Simulation summary

| crystal | symmetry | system | method | result | lab value |
|---|---|---|---|---|---|
| rhombohedral InKO₂ | R-3m | - | GGA-PBEsol | volume 16.9 Å³/atom | - |
| tetragonal Al₄Mn | I4/m | - | BLYP | magnetic moment 0.27 μB/atom | - |
| orthorhombic Ti₅ZrS₈ | Cmmm | -1.5% uniaxial strain along [001] | optB88-vdW | density of states within about 0.4 eV of the Fermi level 0.746 states/eV per atom | - |
| rhombohedral Ge₇S₅Se₂ | R-3m | at 4 GPa | MACE-MPA-0 (machine-learned potential) | volume 19.8 Å³/atom | - |
| tetragonal Zn₂MgO₃ | I-4m2 | +2% biaxial strain in the (110) plane | GGA-PBEsol | volume 11.9 Å³/atom | - |
| rhombohedral B₅P₂As₂Sb | R3m | - | GGA-PBEsol | formation energy -0.02 eV/atom | - |
| trigonal PbInScCl₆ | P312 | +1.5% uniaxial strain along [0001], other dimensions held | HSE06 | computed band gap 4.40 eV | - |
| triclinic C₁₂H₁₄Cl₄N₄O₂Pt | P-1 | - | r2SCAN+D3(BJ) | lattice constant a 6.780 Å; lattice constant b 7.473 Å; lattice constant c 8.307 Å; density 2.400 g/cm³; mean distance to the nearest neighbour 1.264 Å; shortest distance from N to its first shell of neighbours 1.010 Å | a = 6.889, b = 7.707, c = 8.203 Å (single crystal, 173 K, single-crystal X-ray diffraction, on the paper's own axes) |
| tetragonal SnNi₂Rh | P4/mmm | - | GGA-PBEsol | lattice constant a 3.763 Å; lattice constant c 3.773 Å; density 10.53 g/cm³; mean distance to the nearest neighbour 2.661 Å | - |
| Li2InAlSSe3 | P1 | - | HSE06 | lattice constant a 5.825 Å; lattice constant b 5.882 Å; lattice constant c 6.890 Å; density 3.710 g/cm³; mean distance to the nearest neighbour 2.386 Å | - |
| tetragonal Co₄SrBaP₈ | P4/mmm | +1% biaxial strain in the (001) plane | r²SCAN | strain normal to the (001) plane -0.689 % | - |
| trigonal AlNaSe₂ | P-3m1 | - | HSE06 | formation energy -1.14 eV/atom | - |